Simulation summary

LAK run on ScPdSn (P63mc) finished: computed band gap = 0.00 eV
DFT (r2SCAN) run on Zr2PdBi3 (P-4m2), in the unit cell of Zr2PdSb3 finished: average nearest-neighbor distance = 2.918 angstrom, average distance from the Bi site to its first coordination shell = 2.958 angstrom
DFT (PBEsol) run on KBTiO4 (I-4) (remark: without LO-TO splitting) finished: highest optical phonon frequency at Γ = 1027 cm⁻¹
r2SCAN0 run on AlSeCl7 (P1), at 4 gigapascals finished: computed band gap = 4.97 eV
DFT (PBEsol) run on NiSn (P63/mmc) (remark: without LO-TO splitting) finished: highest optical phonon frequency at Γ = 263 cm⁻¹
PET-OMat-S (machine-learned potential) run on LuNiCuZn (R3m) (remark: without LO-TO splitting) finished: highest optical phonon frequency at Γ = 236 cm⁻¹
DFT (r2SCAN) run on Al2CO (R-3m), at 6 gigapascals (remark: without LO-TO splitting) finished: highest optical phonon frequency at Γ = 819 cm⁻¹
DFT (PBEsol) run on Pd7Al (Fm-3m) finished: compression modulus = 199 GPa
DFT (PBEsol) run on V3P (Pm-3n) finished: compression modulus = 231 GPa
PET-OMat-S (machine-learned potential) run on Zr6ZnSn (Pm-3) finished: heat of formation = -0.24 eV atom⁻¹
DFT-LDA run on Hg2SeTe (P3m1) (remark: doubtful: it includes the strain energy of another functional's geometry) finished: heat of formation = -0.11 eV atom⁻¹
HSEsol run on TiNiCuIn (F-43m) (remark: without LO-TO splitting) finished: highest optical phonon frequency at Γ = 238 cm⁻¹
LDA (VWN) run on RbBrCl2 (R-3m) finished: hole effective mass mh* harmonically averaged over directions = 1.753 m_0
DFT (r2SCAN) run on Pd6In3Hf2Ga (Cmmm) finished: mean atomic volume = 17.3 Å³ per atom
r2SCAN+rVV10 run on Sb2Se2Te (R3m) (remark: without LO-TO splitting) finished: highest optical phonon frequency at Γ = 194 cm⁻¹
DFT (r2SCAN) run on wurtzite GaAs (P63mc), under biaxial strain of -0.5% in the (11-20) plane finished: relative change in the (11-20) interplanar spacing = 0.276 %
DFT (r2SCAN) run on SrCaO2 (R-3m) finished: a-axis lattice constant = 3.526 angstrom, c-axis lattice parameter = 17.33 angstrom, mass per unit volume = 4.264 g/cm^3, average nearest-neighbor distance = 2.473 angstrom, shortest distance between calcium and a neighbouring atom = 2.449 angstrom
DFT (r2SCAN) run on BaPbCl4 (P4/mmm) finished: hole effective mass mh* harmonically averaged over directions = 1.504 m_0
TM run on MgPb2Sn2S5 (Imm2) finished: computed band gap = 0.00 eV
DFT (r2SCAN) run on KC4N3 (P-1) finished: heat of formation = 0.03 eV atom⁻¹
DFT (PBEsol) run on YAsTe (P4/nmm), in the unit cell of ScAsTe finished: average nearest-neighbor distance = 2.864 angstrom, mean distance d_avg of the 9 nearest atoms from the Y site = 2.946 angstrom
MACE-MPA-0 (machine-learned potential) run on WNi3 (P63/mmc) finished: lowest optical phonon frequency at Γ (imaginary shown as negative) = 79.81 cm⁻¹
MACE-MPA-0+D3(BJ) (machine-learned potential) run on SrCa2O3 (P-3m1) finished: mean atomic volume = 14.8 Å³ per atom
evGW@r2SCAN run on BaSnO3 (Imma) finished: computed band gap = 3.24 eV; vs measured: BaSnO3 (perovskite, Pm-3m): band gap = 3.0 eV (approximate)
r2SCAN-L run on ZrAl2Si2 (P-3m1) finished: heat of formation = -0.22 eV atom⁻¹
r2SCAN+D3(BJ)-ATM run on ScGa (P21/m) finished: mean atomic volume = 19.7 Å³ per atom; vs measured: ScGa (Cmcm): volume = 19.98 Å³/atom (diffraction)
DFT (r2SCAN) run on BaTiF6 (R-3m), under uniaxial strain of +2.4% in the [11-20] direction, other dimensions fixed finished: ε(0) = 11.5
PET-OMat-S (machine-learned potential) run on Nb3W2Al (P4/mmm) finished: elastic stiffness c44 = 56.00 GPa, νH = 0.346, speed of sound (longitudinal, polycrystalline) = 5.020 km s⁻¹, transverse acoustic velocity vT in polycrystalline form = 2.436 km s⁻¹, Debye temperature from elastic constants = 316.0 K
PET-OMat-S (machine-learned potential) run on KAuCl2 (R-3m) finished: heat of formation = -1.27 eV atom⁻¹
LDA (VWN) run on Cu2Al2SSe3 (C2) finished: computed band gap = 1.02 eV
PBEsol+DMFT run on MnRuNiAl (F-43m), +0.75% uniaxial strain along [001] finished: computed band gap = 0.00 eV
hybrid DFT (HSE06) run on RuAgZn2 (P4/mmm), in the unit cell of RuCuZn2 finished: density of states N(E) averaged over approximately EF ± 0.2 eV = 0.256 states/eV per atom